Computed values

* YInSiGeO7 (space group P1): PBE ΔHf -2.40 eV atom⁻¹
* zinc-blende ZrC (space group F-43m): r2SCAN0 calculated Eg 1.66 eV
* Co2FP (space group #166): CHGNet 0.3.0 (machine-learned potential) (remark: doubtful: it relaxed to a cell whose proportions differ from the given one's by over 8%) atomic volume 11.0 A^3/atom
* TiAl3-type Pd3V, +1.2% biaxial strain in the (001) plane: PBE average DOS within approximately ±0.2 eV of the Fermi level 0.816 states/eV per atom, average Fermi velocity 2.910 10⁵ m/s, spin polarization around the Fermi energy 29.83 %, highest spin moment of any atom 0.484 μB
* HfO8Ti2V (space group #35): LAK highest spin moment of any atom 0.970 μB
* Li2NiCo3O8 (space group R3m), at 4.5 GPa: PBE calculated Eg 0.00 eV
* CdMg6Se2Te5 (space group #160): LDA harmonic average of the effective mass of holes over crystal directions 0.349 m_e
* TaGa3 (space group I4/mmm): PBEsol atomic volume 15.4 A^3/atom [experimental value: volume = 16.05 Å³/atom (diffraction)]
* Ba2Mn3As2O2 (space group I-4m2): r2SCAN average DOS within approximately ±0.2 eV of the Fermi level 0.252 states/eV per atom, highest spin moment of any atom 4.182 μB
* FeNaO2 (space group #12), +1% biaxial strain in the (100) plane: HSE06 calculated Eg 2.83 eV
* Ni2PdPtSi4 (space group #6), -3.6% biaxial strain in the (010) plane, other dimensions held: PBE average DOS within approximately ±0.2 eV of the Fermi level 0.302 states/eV per atom, mean in-plane stress (negative in compression) -15.11 GPa
* hexagonal CsF3Fe (space group #194): PBE+U lattice parameter along the a axis 6.304 Å, lattice constant c 14.82 Å [experimental value: a = 6.158, c = 14.855 Å (6L hexagonal perovskite)]
* S10Ta3V (space group #6): LDA ρ 4.809 g cm⁻³, mean distance to the closest neighbouring atom 2.266 Å, lattice parameter along the a axis 7.528 Å, b 4.726 Å, lattice constant c 9.373 Å, angle between the a and c axes of the conventional cell 108.8 degrees
* Mo3S5Se3Ta (space group #156), +1% biaxial strain in the (0001) plane: r2SCAN+D3(BJ) lattice strain Δd/d0 of the (0001) planes -0.388 %
* MgNa2Sn (space group #194), +3% biaxial strain in the (0001) plane: PET-OMat-S (machine-learned potential) lowest zone-center optical phonon frequency (negative if imaginary) 44.26 cm^-1
* Al2BaO6Sn (space group #123): LDA (remark: doubtful: it includes the strain energy of another functional's geometry) ΔHf -2.69 eV atom⁻¹
* GaIn2P3 (space group #44): PBEsol+D3 electron band mass 0.07 m_e
* cubic O3SrTi (space group #221): PBEsol Hill shear modulus 117.4 GPa, VRH Young's modulus 290.7 GPa, second-order elastic constant C11 348.6 GPa, second-order elastic constant C12 103.2 GPa, second-order elastic constant C44 114.0 GPa [experimental value: shear modulus = 115 GPa, Young's modulus = 267 GPa, C11 = 316 GPa (cubic, single crystal, 298 K, adiabatic), C12 = 102.5 GPa (single crystal, 293 K, ultrasonic), C44 = 123.6 GPa (cubic, single crystal)]
* AsBiTe (space group #156): PBE+D3(BJ) ΔHf -0.04 eV atom⁻¹
* Hg2AsF (space group R3m): PBE+D3(BJ) atomic volume 25.2 A^3/atom
* CsMn2P2 (space group #139), +0.8% biaxial strain in the (001) plane: MACE-MPA-0 (machine-learned potential) E_strained − E_unstrained 1.010 meV atom⁻¹, mean in-plane stress (negative in compression) 0.935 GPa
* HfO6Sr2Zr (space group #87): r2SCAN ΔHf -3.62 eV atom⁻¹
* SZr3 (space group #167): LDA calculated Eg 0.00 eV
* GeSn (space group #186): PBEsol ρ 5.566 g cm⁻³, mean distance to the closest neighbouring atom 2.643 Å, lattice parameter along the a axis 4.312 Å, lattice constant c 7.089 Å, shortest interatomic distance involving Sn 2.643 Å